Simulation summary

formula	space group	system	functional	remark	result	experiment
monoclinic SnGe5Se5Te	#10	2 GPa	PBEsol	-	589 nm reflectivity 76.64 %; refractive index at a wavelength of 589 nm 3.607; extinction coefficient at 589 nm 6.367; refractive index at a wavelength of 193 nm 1.450; extinction coefficient at 193 nm 1.787	-
InGaS3	Cmc21	-	rev-vdW-DF2	-	calculated electronic band gap 1.52 eV	InGaS3 (P61): band gap = 2.73 eV (imaging spectroscopic ellipsometry)
K2Ag2CuPdS4	Cm	-	r2SCAN	doubtful: the cell's symmetry or starting geometry may have kept it from a lower structure	mass density 4.783 g/cc; average nearest-neighbor distance 2.557 Å; unit-cell edge length a 11.40 Å; unit-cell edge length b 3.508 Å; cell length c 10.28 Å; conventional unit cell angle β 91.12 °	-
tetragonal NaLiTlPO4	#82	-	RPA@r2SCAN	-	enthalpy of formation -2.17 eV/atom	-
rhombohedral CaSnC2O6	#148	-1.5% (0001) biaxial strain	GW (G0W0@HSE06)	-	calculated lowest direct bandgap 5.878 eV	-
epsilon-Ti2N	P42/mnm	+1.2% biaxial strain in the (100) plane	HSE06	-	E_strained − E_unstrained 3.997 meV per atom; ⟨σ_∥⟩ (tension positive) 4.364 GPa	-
orthorhombic MoCu3S4	#46	-	HSE06	-	calculated electronic band gap 0.00 eV	-
triclinic CuGaCl4	#2	-	SevenNet-0+D3(BJ) (machine-learned potential)	without LO-TO splitting	highest phonon wavenumber at q = 0 (without LO–TO splitting) 348 1/cm	-
FeCoNi2	I4/mmm	-2.4% biaxial strain in the (001) plane	PBEsol+SOC	-	DOS near E_F (about ±0.2 eV) 0.641 states/eV per atom; highest spin moment of any atom 2.658 μB; largest absolute orbital contribution to an atom's magnetic moment 0.071 μB	-
stishovite (SiO2)	P42/mnm	-	BKS (force field)	-	relative energy vs. the Pa-3 polymorph -468.4 meV per atom	-
tetragonal TiGe2	#139	same cell size and shape as WGe2	HSE06	-	DOS near E_F (about ±0.2 eV) 0.643 states/eV per atom; mean carrier speed at the Fermi energy 5.830 10⁵ m/s	-
trigonal NbMo3S7Se	#156	-	PBEsol+DMFT	-	largest screened d-shell local moment in the paramagnetic phase 0.212 μB; maximum short-time (τ = 0) d-shell moment 1.742 μB; QP mass enhancement 1.132	-
Zn6TiO8	Fm-3m	-	SevenNet-0 (machine-learned potential)	-	enthalpy of formation -1.65 eV/atom	-
tetragonal Sc4ZrTaCo6	#139	-	HSE12s	-	volume per atom 16.8 Å³ per atom	-
cubic LiTiCoSn	#216	-	LDA	-	K_0 146 GPa	-
orthorhombic Nb7C2N5	#71	+2% (010) biaxial strain	r2SCAN	-	volume per atom 11.2 Å³ per atom	-
monoclinic K4InBrCl4	#8	-1.2% (001) biaxial strain	SOGGA	-	directionally averaged hole effective mass (harmonic mean) 0.862 m0	-
GdO2	C2/m	-	HSE06	-	arithmetic mean of the Voigt and Reuss shear moduli 50.63 GPa; E_Hill 136.0 GPa; highest spin moment of any atom 6.931 μB; Poisson's ratio (Hill) 0.343; longitudinal sound velocity v_l (polycrystalline) 5.221 km/s; isotropic aggregate V_S 2.552 km/s	-
triclinic YSO	#1	Cm atomic arrangement with 64% mixed pairs	LDA	doubtful: it includes the strain energy of another functional's geometry	E_rel (reference: Cm ordering, 82% unlike pairs) 30.42 meV per atom	-
hexagonal Ni3AuSn2	#194	+0.75% (0001) biaxial strain	MVS	-	DOS near E_F (about ±0.4 eV) 0.514 states/eV per atom	-
tetragonal Ti2FePd9	#123	-	PBEsol	-	mass density 10.71 g/cc; average nearest-neighbor distance 2.709 Å; unit-cell edge length a 3.857 Å; cell length c 11.56 Å; average nearest-neighbor distance at the 12-coordinate Pd site 2.727 Å	-
cubic Cs2CuRhF6	#225	-	WC	-	enthalpy of formation -2.23 eV/atom	-
orthorhombic Cr2Pd3Ir3	#69	-	r2SCAN	-	calculated electronic band gap 0.00 eV	-
tetragonal Li2SrGeSe4	#121	-	PBEsol	-	arithmetic mean of the Voigt and Reuss shear moduli 19.43 GPa; E_Hill 49.66 GPa; stiffness matrix element C11 71.55 GPa; stiffness matrix element C12 26.02 GPa; stiffness matrix element C13 25.02 GPa	-
orthorhombic MoS3	#62	+1.2% (001) biaxial strain	B3LYP	-	calculated electronic band gap 1.92 eV	-
RbPrS2	R-3m	+1.5% biaxial strain in the (0001) plane, other dimensions held	LDA	-	DOS near E_F (about ±0.2 eV) 2.885 states/eV per atom; mean carrier speed at the Fermi energy 0.314 10⁵ m/s; spin polarisation of the electronic states near the Fermi level 100 %; highest spin moment of any atom 2.012 μB	-
rhombohedral RbBaCl3	#148	-	PET-OMat-S (machine-learned potential)	-	K_0 14 GPa	-
monoclinic NbSn2S6	#12	uniaxially strained by +3% along [001], zero transverse strain	r2SCAN+D3(BJ)	-	DOS near E_F (about ±0.2 eV) 0.199 states/eV per atom; E_strained − E_unstrained 3.675 meV per atom; uniaxial tensile stress (negative in compression) 1.866 GPa	-
CSe2	R-3c	at 1 GPa	HSE06+D3	-	optical absorption threshold at 10 per micron 3.170 eV; 589 nm reflectivity 18.64 %; refractive index at a wavelength of 589 nm 2.520; extinction coefficient at 589 nm 0.000; refractive index at a wavelength of 193 nm 1.393; extinction coefficient at 193 nm 0.193	-
CdIn3Ir4Rh4Al4	P-43m	-	PBEsol	-	DOS near E_F (about ±0.4 eV) 0.348 states/eV per atom	-
Ti3Pt12Cu	P4/mmm	on the lattice of Mn3Pt12Cu	SevenNet-0 (machine-learned potential)	-	K_0 235 GPa	-
tetragonal TiMn2P2	#139	-	LDA (VWN)	-	DOS near E_F (about ±0.2 eV) 0.986 states/eV per atom	-